Compound & Symmetry & Case & Theory & Average volume per atom [Å3/atom] & experiment \\
\hline
trigonal NiTeSe & P3m1 & - & DFT-PBEsol & 19 & - \\
cubic ZrO$_2$ & - & under an applied pressure of 5 GPa & DFT-PBEsol & 11 & ZrO2 (Fm-3m) at ambient pressure: volume = 11.34 Å³/atom (diffraction) \\
hexagonal Nb$_2$W$_3$C$_2$N$_3$ & P$\bar{6}$m2 & +1% (0001) biaxial strain & DFT-r2SCAN & 11 & - \\
rhombohedral silver tantalum niobium oxide (Ag$_2$TaNbO$_6$) & R3 & - & DFT-PBEsol & 12 & - \\
TiMo2SiC4 & P3m1 & P3m1 order with 10% unlike pairs & SevenNet-l3i5 (machine-learned potential) & 12 & - \\
Cd2Nb2O7 & Fd-3m & - & WC & 13 & volume = 12.67 Å³/atom (diffraction) \\
Ba2LaTaO6 & R-3 & +4.5% biaxial strain in the (0001) plane & PET-OMAD-S (machine-learned potential) & 17 & - \\
orthorhombic iron nickel boride (FeNiB$_2$) & Amm2 & -0.5% (001) biaxial strain & MACE-MPA-0 (machine-learned potential) & 8 & - \\
CuGaS2 & P3m1 & +2% biaxial strain in the (0001) plane & DFT-PBEsol & 19 & unstrained CuGaS2 (I-42d): volume = 18.72 Å³/atom (diffraction) \\
tetragonal LiLaHfZrO$_6$ & I$\bar{4}$ & - & DFT-r2SCAN & 13 & - \\
orthorhombic Ge$_5$Si & Imm2 & +0.5% (001) biaxial strain & Tersoff (force field) & 22 & - \\
tetragonal Ru$_2$Co$_2$Cu$_3$Al$_7$ intermetallic & P4mm & under an applied pressure of 9 GPa & PET-OMat-S (machine-learned potential) & 12 & - \\
rocksalt TiN & Fm$\bar{3}$m & +2% (001) biaxial strain & GFN1-xTB (tight binding) & 9 & unstrained TiN (Fm-3m): volume = 9.51 Å³/atom (diffraction) \\
orthorhombic In$_2$Ga intermetallic & Cmmm & - & DFT-PBEsol & 23 & - \\
trigonal ordered Ga$_{0.5}$Sc$_{0.5}$N & P3m1 & - & DFT-PBE & 13 & - \\
cubic Lu$_3$ScAg$_4$ intermetallic & Im$\bar{3}$m & - & PET-MAD-S 1.6 (machine-learned potential) & 21 & - \\
trigonal SnGe$_6$C & P3m1 & - & DFT (LDA) & 21 & - \\
VMnZnAl9 & P-6m2 & - & SevenNet-0 (machine-learned potential) & 16 & - \\
tetragonal PbHfO$_2$S & P4/mmm & under an applied pressure of 6 GPa & DFT-PBE & 17 & - \\
NaCoTi3O8 & Cm & - & PBE+U & 11 & - \\
B2 TaRu & Pm$\bar{3}$m & - & PET-OMat-S (machine-learned potential) & 16 & volume = 16.19 Å³/atom (diffraction) \\
rhombohedral tantalum niobium carbide (TaNb$_6$C$_7$) & R$\bar{3}$m & [11$\bar{2}$0] axis strained uniaxially by +1% & PET-MAD-S 1.6 (machine-learned potential) & 11 & - \\
monoclinic Li$_2$Ba$_2$Cd$_3$Sn$_3$ intermetallic & Cm & -1.5% (100) biaxial strain & PET-OMAD-S (machine-learned potential) & 26 & - \\
tetragonal AuGaSeTe & P4mm & - & DFT-r2SCAN & 27 & - \\
trigonal NiAl$_2$ intermetallic & P$\bar{3}$m1 & +1% (0001) biaxial strain & MEAM (force field) & 14 & - \\
orthorhombic ordered Sn$_{0.5}$Ge$_{0.25}$Si$_{0.25}$ & Pmm2 & [001] axis strained uniaxially by +0.5% & DFT-PBE & 29 & - \\
GeSi6C7 & R3m & - & rev-vdW-DF2 & 11 & - \\
trigonal ordered CdSe$_{0.75}$Te$_{0.25}$ & P3m1 & - & DFT-PBE & 31 & - \\
monoclinic Zn$_4$SSe$_2$Te & Pm & - & Stillinger-Weber (force field) & 24 & - \\
ZrGeSi2O8 & C2/m & at 8 GPa & DFT-r2SCAN & 9 & - \\
orthorhombic calcium cadmium zinc oxide (CaCdZn$_2$O$_4$) & Amm2 & -1.5% (010) biaxial strain & vdW-DF-C09 & 14 & - \\
LiInPCl & R3m & at 8 GPa & PBE+D3 & 18 & - \\